Simulation summary

r²SCAN predicts that NiPtV in Pmmm has a formation energy of -0.44 eV/atom.
r²SCAN predicts that As₂AuBaPt in P4/nmm has a formation energy of -0.80 eV/atom.
r2SCAN+rVV10 predicts that AgTe in C2/m has a formation energy of 0.05 eV/atom.
r²SCAN gives Y6MgIn5 in Cmmm a formation energy of -0.55 eV/atom.
r²SCAN predicts that Au₅Cu₄Ga₂ in C2/m has a formation energy of -0.07 eV/atom.
r2SCAN+U predicts that AgCl₄CuLi in Imma has a formation energy of -1.05 eV/atom.
r²SCAN predicts that AgIrZn₂ in Fm3̄m has a formation energy of -0.13 eV/atom.
r2SCAN+rVV10 predicts that FrKSe₅ in Cm has a formation energy of -0.67 eV/atom.
r2SCAN+rVV10 predicts that CuO₅S₂ in C2/c has a formation energy of -1.05 eV/atom.
r²SCAN predicts that Ti5Mo4In in P4/mmm has a formation energy of -0.11 eV/atom.
r²SCAN predicts that Ba₈Si in I4/mmm has a formation energy of -0.04 eV/atom.
r²SCAN gives La8RuRh2Pt in P2/m a formation energy of -0.58 eV/atom.
r²SCAN gives platinum silicide (PtSi) in Cmcm a formation energy of -0.62 eV/atom. In experiments on PtSi (Pnma), the formation enthalpy is -120 kJ/mol (298.15 K).
r²SCAN gives IrMoNiV in Pmmm a formation energy of -0.29 eV/atom.
r²SCAN gives CrFe₄Ga in Imma a formation energy of 0.04 eV/atom.
r2SCAN+rVV10 predicts that C8H14B2F8N2 in P21/c has a formation energy of -1.02 eV/atom.
r2SCAN+rVV10 predicts that C₂₂H₃₀N₄O₁₂Zn₃ in P1̄ has a formation energy of -0.50 eV/atom.
r²SCAN predicts that Sr2NiZnN in P4/mmm has a formation energy of -0.38 eV/atom.
r2SCAN+rVV10 gives Rb2Tl3Br5 in C2/m a formation energy of -1.31 eV/atom.
r²SCAN gives SrNbSi2O7 in C2 a formation energy of -3.02 eV/atom.
r²SCAN predicts that CoNTi₃ in Cmcm has a formation energy of -1.00 eV/atom.
r2SCAN+rVV10 predicts that ClSiYb in P3̄m1 has a formation energy of -1.59 eV/atom.
r²SCAN predicts that AlGd₂Ge₆ in C2/m has a formation energy of -0.44 eV/atom.
r²SCAN gives N₄SmTb₂Y in P2/m a formation energy of -1.89 eV/atom.